Compound  Space group  System  Method  Remark  Formation energy [eV/atom]  expt.
FeLa2SiO6  #123  -  SCAN  doubtful: it includes the strain energy of another functional's geometry  -3.03  -
MgI2  -  2D sheet  PBE+D2  doubtful: it includes the strain energy of another functional's geometry  -1.30  -
Sn3ZrS8  #166  -  PET-OMAD-S (machine-learned potential)  -  -0.68  -
Al4Pt3  #12  -  revPBE  doubtful: it includes the strain energy of another functional's geometry  -0.71  -
TiZrHfO6  #156  -  PBE  -  -3.20  -
MgAg  #221  -  LDA  -  -0.27  formation enthalpy = -36.9 kJ/mol (273 K, tin solution calorimetry)
Al2In5NAs6  #44  -  SCAN  doubtful: it includes the strain energy of another functional's geometry  -0.28  -
In2F  #164  -  PBEsol  -  -1.09  -
Rb2SCl3I3  #160  -  PBEsol  -  -0.92  -
TaZr2HfSi4  #47  -  PET-OMAD-S (machine-learned potential)  -  -0.52  -
B2NP  #187  -  rSCAN  doubtful: it includes the strain energy of another functional's geometry  0.12  -
ordered Ba0.5Sr0.5Hg5  #191  -  PBEsol  -  -0.29  -
C15 Pt2Ca  -  -  PBE  -  -0.93  -
K3Mo2O7Br  P63/mmc  -  PBEsol  -  -2.09  -
orthorhombic tridymite (SiO2)  C2221  -  LDA  -  -3.09  SiO2 (amorphous, glass): formation enthalpy = -903.49 kJ/mol
CsSbO2  #15  -  SevenNet-0 (machine-learned potential)  -  -1.55  -
WMo7  P2/m  -  PET-MAD-S 1.6 (machine-learned potential)  -  0.00  -
Ga6Se5S  #8  -  rev-vdW-DF2  -  -0.59  -
pyrochlore Pt2Gd2O7  -  -  PBE+U  -  -2.41  -
PbCdTe2  R-3m  -  PBE  -  -0.34  -
HfGeN2  #12  -  PET-MAD-S 1.6 (machine-learned potential)  -  -0.91  -
SbGaSe2Te  #160  -  PET-MAD-S 1.6+D3(BJ) (machine-learned potential)  -  -0.31  -
ordered In0.75Ga0.25Te0.25Se0.75  #156  -  PBEsol+D3(BJ)  doubtful: it includes the strain energy of another functional's geometry  -0.37  -
CdZn3S4  P3m1  -  WC  doubtful: it includes the strain energy of another functional's geometry  -0.74  -